First-principles data

Crystal, Symmetry, Case, Theory, Remark, Conduction band minimum below the vacuum level [eV], experiment
(111)-oriented vacancy-ordered double perovskite cesium hafnium chloride surface, -, film thickness 11.9 Å, optB88-vdW, -, 2.7, -
silicon disulfide (SiS₂), -, "(110) thin film, ≈10 Å thick, S → Te substitution at the outermost S sites", r²SCAN, -, 4.2, -
HfTiO4, P21212, "(010) surface, 7.6 Å film", PBE+U, -, 3.4, -
rhombohedral germanium selenide, -, "freestanding sheet, N = 2 layers", HSE06@PBE, doubtful, 3.3, GeSe (Pnma): electron affinity 4.27 eV (ionisation energy less the band gap)
CdHgSeTe, R3m, "(11-20) surface, 4.5 Å film", AM05, -, 3.5, -
(110)-oriented rock-salt lead telluride surface, -, film thickness 9.3 Å, GGA-PBE, -, 3.8, PbTe (Fm-3m): electron affinity 4.6 eV
α-cristobalite GeO2, P41212, "(001) surface, 7.3 Å film", GGA-PBE, -, 6.0, -
Sc2O3, C2/m, "(100) surface, 5.6 Å film", PW91, -, 2.6, -
2H-SnS2, P-3m1, "sheet, 2 layers", r2SCAN+rVV10, -, 5.2, SnS2 (P-3m1): electron affinity 4.2 eV
Ga₂SeTe, -, freestanding sheet, GGA-PBEsol, -, 3.9, -
(0001)-oriented corundum-type indium(III) oxide surface, -, film thickness 12.3 Å, RPBE, -, 4.9, In2O3 (Ia-3): electron affinity 4.5 eV
Hf4S5Se3, Cm, "sheet, 2 layers", HSE06@PBE, -, 4.7, -
brucite (H₂MgO₂), -, "freestanding sheet, layer number N = 1", PBE+D3(BJ), -, 1.2, -
(111)-oriented fluorite cadmium fluoride surface, "Fm-3m, #225", film thickness 6.2 Å, HSE06@PBE, -, 4.6, "CdF2 (fluorite, Fm-3m): electron affinity 4 eV (single crystal, photoemission yield)"
SnGeS4, P2/m, "sheet, 3 layers", PBE+D3, -, 5.6, -
GaInSeTe, "R3m, #160", "freestanding sheet, layer number N = 1", PBE+D3(BJ), doubtful, 3.7, -
bismuth telluride (Bi₂Te₃), "R-3m, #166", "freestanding sheet, N = 3 layers", GGA-PBE, -, 4.4, Bi2Te3 (R-3m): electron affinity 5.2 eV
(001)-oriented rock-salt potassium iodide surface, -, film thickness 17.5 Å, LDA, -, 1.9, KI (Fm-3m): electron affinity 1.1 eV
Ge₄SSeTe₂, "P2₁/m, #11", "freestanding sheet, layer number N = 1", rev-vdW-DF2, -, 3.9, -
sinoite (disilicon dinitride oxide), -, "(010) slab, film thickness 5.5 Å", HSE, -, 3.4, -
Cd3Zn2S3Se2, R3m, "(11-20) surface, 8.1 Å film", GGA-PBEsol, -, 4.2, -
(100)-oriented ClCsO₃ surface, "Pmn2₁, #31", film thickness 6.6 Å, HSE06@PBE, -, 0.9, -
boron nitride (BN), "P-6m2, #187", "freestanding sheet, layer number N = 1", LDA, -, 1.6, "BN (cubic, F-43m): electron affinity -0.3 eV"
(110)-oriented chalcopyrite silver thiogallate surface, "I-42d, #122", film thickness 10.0 Å, PBE0@PBE, -, 3.6, -
gallium selenide (GaSe), -, freestanding sheet, GGA-PBEsol, -, 3.8, -
HfO2, P42/nmc, "(100) surface, 3.6 Å film", LDA, -, 2.6, HfO2 (phase not stated): electron affinity 2.7 eV
KSbO2, C2/c, "(001) surface, 4.6 Å film", HSE, -, 1.9, -
InGaP2, Pmn21, "(100) surface, 6.1 Å film", PBEsol+D3(BJ), -, 4.4, -
InAlPAs, P3m1, "(11-20) surface, 4.1 Å film", PBE+D3(BJ), -, 3.6, -
(001)-oriented gamma-lithium aluminum oxide surface, -, film thickness 9.4 Å, LDA, -, 2.8, -
tantala (Ta₂O₅), "Cmmm, #65", "(010) slab, film thickness 19.5 Å", PBE0@PBE, -, 3.8, Ta2O5 (phase not stated): electron affinity 3.3 eV
SSeSn, "P6₃mc, #186", "freestanding sheet, layer number N = 1", LDA, doubtful, 5.6, -